Simulation summary

formula	symmetry	system	functional	remark	result	lab value
digallium pentatelluride (Ga₂Te₅)	I4/m	+2.25% shear strain between [001] and [100]	DFT-HSE06	-	theoretical band gap 1.62 eV	Ga2Te5 (I4/m): smallest direct gap 1.36 eV (film, optical absorption corrected for scattering)
Nb₂Ni	P4/nmm	-	vdW-DF2	-	theoretical band gap 0.00 eV	-
Ge₂Sn₂TeSSe₂	Cm	at 2 GPa	vdW-DF-C09	-	theoretical smallest direct gap 0.369 eV	-
KMg₂BO₃F₂	R32	-	DFT-PBEsol	-	electron effective mass 0.59 m_e	-
La₃CuZrS₇	P6₃	-	DFT-HSE06	-	electron effective mass 0.68 m_e	-
Zr₃S₅Te	P3m1	-	HSE06+D3(BJ)	-	density of states within about 0.2 eV of the Fermi level 0.147 states/eV per atom	-
Be₂SSe	I4̄2d	-	PET-OMAD-S (machine-learned potential)	-	formation energy -0.95 eV/atom	-
K2ZnH4	I4/mmm	-	DFT (LDA)	doubtful	hole mass (harmonic mean over directions) 0.392 m_e	-
C₃H₅N₃O₈	Cmc2₁	at 4 GPa	HSE06+D3(BJ)	-	theoretical smallest direct gap 5.528 eV	-
K2AlInSb2	Cm	-	LAK	-	volume 35.9 Å³/atom	-
Sc₂Se₂Te	Immm	-0.5% biaxial strain in the (001) plane	DFT-HSE06	-	electron effective mass 0.52 m_e	-
C₃H₅N₉	P1̄	-1% biaxial strain in the (001) plane	rVV10	-	theoretical band gap 3.05 eV	-
Ca₃Ga₂O₆	R3̄c	-	DFT-HSE06	-	theoretical band gap 3.88 eV	-
MnPt7	Cmmm	+1.5% biaxial strain in the (001) plane	DFT-r2SCAN	-	magnetic moment 0.65 μB/atom	-
InGaZnO4	R3m	-	DFT-PBEsol	without LO-TO splitting	highest zone-center phonon 625 cm-1	-
Cr₃Ir₁₃	Amm2	-	PET-OMat-S (machine-learned potential)	-	shear modulus (Hill average) 190.8 GPa; Young's modulus (Hill average) 470.5 GPa; Poisson's ratio (Hill average) 0.233; longitudinal speed of sound in a polycrystal 5.290 km/s; transverse speed of sound in a polycrystal 3.120 km/s; elastic Debye temperature 426.4 K	-